| crystal | space group | system | functional | remark | result | measured |
|---|---|---|---|---|---|---|
| NaNCO | No. 160 | - | vdW-DF-C09 | - | formation enthalpy -1.1 eV per atom | formation enthalpy = -405 kJ/mol (298.15 K, critically evaluated thermochemical data) |
| MoAu3 | No. 225 | - | LDA | not the ground state | calculated E_gap 0.0 eV | - |
| GaP (gallium monophosphide) | - | under 4 GPa pressure | PBEsol | - | c44 71.07 GPa; Voigt-Reuss-Hill Poisson ratio ν_VRH 0.273; longitudinal wave velocity of the polycrystalline aggregate 6.357 km s⁻¹; transverse elastic wave velocity in the polycrystal 3.555 km s⁻¹; Θ_D (elastic) 439.7 K | GaP (F-43m) at ambient pressure: longitudinal speed of sound = 6.32 km/s (298 K), transverse speed of sound = 3.75 km/s, Debye temperature = 446 K (300 K); GaP (zincblende, F-43m): C44 = 70.47 GPa (single crystal, 300 K, n-type, 1-8e16 cm-3); GaP (zincblende, F-43m) at ambient pressure: Poisson's ratio = 0.307 |
| HfSiC2 | No. 156 | - | GLLB-SC | - | direction-averaged hole mass m_h (harmonic mean) 1.997 mₑ | - |
| w-BN | P63mc | - | CHGNet 0.3.0 (machine-learned potential) | - | V/N 6 Å³/atom | BN (F-43m): volume = 5.91 Å³/atom (diffraction) |
| wurtzite boron monophosphide | - | under 4 GPa pressure | PBE+D3 | - | calculated E_gap 0.9 eV | BP (phase not stated) at ambient pressure: band gap = 2.1 eV (approximate value) |
| NbCoSn | F-43m | - | PBEsol | - | V/N 17 Å³/atom | volume = 17.57 Å³/atom (diffraction) |
| CdHgS2 | No. 115 | - | LDA | - | V/N 24 Å³/atom | - |
| bcc elemental sodium | - | initialized in the I-43d phase | PET-OMAD-S (machine-learned potential) | - | V/N 36 Å³/atom | volume = 37.71 Å³/atom (5 K, diffraction) |
| hexagonal lanthanum sesquioxide | - | under 8 GPa pressure | PBEsol | - | c33 153.2 GPa; c44 82.67 GPa; Voigt-Reuss-Hill Poisson ratio ν_VRH 0.340; longitudinal wave velocity of the polycrystalline aggregate 5.642 km s⁻¹; transverse elastic wave velocity in the polycrystal 2.779 km s⁻¹; Θ_D (elastic) 376.2 K | La2O3 (P-3m1) at ambient pressure: Debye temperature = 433 K |
| GeC (germanium carbide) | No. 166 | - | PET-OMAD-S (machine-learned potential) | - | V/N 12 Å³/atom | - |
| rock-salt sodium bromide | No. 225 | - | PBEsol | - | V/N 26 Å³/atom | volume = 26.65 Å³/atom (305 K, diffraction) |